Simulation summary

Task: estimate the the study of a defect (r2SCAN, against HSE06's band edges) result for a substitutional Mn impurity at the Mg site in MgAl$_{2}$SiN$_{4}$ [No. 31].
Answer: defect's formation energy in mid-gap, under the growth that favours it 0.11 eV

Q: What does r²SCAN give for the SrPt$_{3}$Cu$_{2}$ (10$\bar{1}$1) surface [No. 191]?
A: The surface energy is 1.6 J/m².

Q: What does r²SCAN give for Sc17VB36 [R-3m] (remark: the magnetic order is undecided)?
A: The largest atomic moment is 0.72 μB, the magnetisation is 0.01 T, the size of the spin polarisation at Fermi level is 6 % and the lead of parallel spins over the best other order is 2 meV per magnetic atom.

Task: estimate the r²SCAN result for the (11-20) surface of PrMg2Ni9 [R-3m].
Answer: work function 3.8 eV

Q: What does r²SCAN give for a neutral missing N atom in Ti$_{4}$ZnN$_{2}$ [No. 63]?
A: The change of the net moment by a vacancy is 0.00 μB.

Task: estimate the r²SCAN result for ordered Hg$_{0.25}$Zn$_{0.75}$O [No. 6].
Answer: bulk modulus 130 GPa

Task: estimate the the study of a defect (r2SCAN+rVV10, against HSE06's band edges, with one trapped carrier's self-interaction removed) result for Ge on As's site in DyAsO4 [I41/amd].
Answer: defect's formation energy in mid-gap, under the growth that favours it 0.53 eV

Task: estimate the r²SCAN result for the Nd$_{2}$CuGe$_{3}$ (012) surface [No. 69].
Answer: surface energy 1.0 J/m²

Task: estimate the r²SCAN result for Mg$_{7}$Ga [No. 187].
Answer: bulk modulus 43 GPa

Task: estimate the r²SCAN result for the cadmium pyroborate (10$\bar{2}$) surface [No. 2].
Answer: ionization potential 6.2 eV

Q: What does r²SCAN give for the (110) surface of AgCuHgSiSe4 [I-4]?
A: The surface energy is 0.4 J/m².

Q: What does HSE06 (on a learned potential's structures, which DFT didn't relax again where its forces were small, with any size correction from that potential's own relaxations, and in HSE06's lattice) give for Mn$_{2}$CrO$_{5}$ [No. 2] (remark: here with no correction for the supercell's size)?
A: The migration barrier for interstitial Cu along the easiest path, by HSE06 is 0.565 eV.

Q: What does r2SCAN+U give for TlCrO$_{3}$ [No. 62]?
A: The density is 9.11 g/cm³ and the energy above competing phases is 50 meV/atom.

Q: What does r²SCAN give for Cu$_{6}$Zn$_{3}$Sn$_{3}$Se$_{4}$S$_{8}$ [No. 8]?
A: The energy of formation is -0.5 eV per atom.

Task: estimate the r²SCAN result for La$_{8}$Ir$_{24}$AuAl$_{15}$ [No. 35].
Answer: volume 18 Å³ per atom

Task: estimate the r²SCAN result for Nb6GaC4 [Cmcm].
Answer: volume 13 Å³ per atom

Task: estimate the r2SCAN+rVV10 result for Ag$_{2}$HgSnSe$_{3}$S [No. 8].
Answer: net moment 0.0 μB per atom

Task: estimate the PBEsol result for Zr$_{4}$NiP [No. 124].
Answer: density 7.02 g/cm³, energy above competing phases 72 meV/atom and states at Fermi level 0.93 per eV per atom

Q: What does r2SCAN+rVV10 give for Li2NiOF2 [I4/mmm]?
A: The density is 4.17 g/cm³, the energy above competing phases is 84 meV/atom and the cohesive energy is 4.58 eV/atom.

Task: estimate the a hydrogen-like model (on r2SCAN+rVV10's band mass) result for a substitutional Mg impurity at the Ga site in AgGaTeS [No. 9] (remark: a hydrogen-like estimate).
Answer: defect's acceptor level, above the valence-band top 0.04 eV and defect's deepest level, from the nearer band edge 0.04 eV

Q: What does B3LYP give for scheelite-type yttrium orthovanadate?
A: The calculated least direct gap is 4.72 eV, the density is 4.67 g/cm³ and the energy above competing phases is 57 meV/atom.
In experiments on YVO4 (I41/amd), the density is 4.22 g/cm³ (298 K). In experiments on YVO4 (zircon, I41/amd), the band gap is 3.8 eV (single crystal, optical absorption and reflectance).

Q: What does r2SCAN+rVV10 give for the zircon-type praseodymium orthovanadate (100) surface (remark: 4f levels left out)?
A: The ionization potential is 7.3 eV.

Task: estimate the RPBE result for the Mg$_{2}$HgTe$_{3}$ (010) surface [No. 9] (remark: relaxed again to a volume 8% larger than its try's).
Answer: adsorption energy of H by RPBE 1.27 eV

Q: What does r2SCAN+rVV10 give for BaCuSn$_{3}$ [No. 107]?
A: The density is 7.00 g/cm³, the cohesive energy is 3.81 eV/atom and the states at Fermi level is 0.244 per eV per atom.

Q: What does the study of a defect in DD-RSH-CAM (with r2SCAN+rVV10's lattice and size correction) give for interstitial F in MgTe [F-43m]?
A: The defect's donor level by DD-RSH-CAM, below the conduction-band bottom is 3.03 eV, the defect's acceptor level by DD-RSH-CAM, above the valence-band top is 1.00 eV and the defect's deepest level by DD-RSH-CAM, from the nearer band edge is 1.00 eV.

Task: estimate the r²SCAN result for AgGeSiP$_{3}$ [No. 8].
Answer: density 4.15 g/cm³, energy above competing phases 23 meV/atom and states at Fermi level 0.04 per eV per atom

Q: What does PBEsol give for the Y$_{2}$Sc$_{3}$Rh$_{2}$ (20$\bar{1}$) surface [No. 12]?
A: The surface energy is 1.2 J/m².

Task: estimate the G0W0 with spin-orbit coupling result for CdIn$_{4}$P$_{4}$S [No. 160].
Answer: calculated band gap 1.3 eV

Q: What does HSE06 give for BaHgO$_{2}$ [No. 166]?
A: The calculated band gap is 4.0 eV.

Q: What does r²SCAN give for the SrAg$_{9}$Zn$_{2}$ (110) surface [No. 141]?
A: The work function is 3.7 eV.

Task: estimate the r²SCAN result for the HgBeSe$_{2}$ (102) surface [No. 122].
Answer: ionization potential 5.9 eV

Q: What does r²SCAN give for calcium metaniobate [No. 14]?
A: The shear modulus is 66 GPa and the Young's modulus is 169 GPa.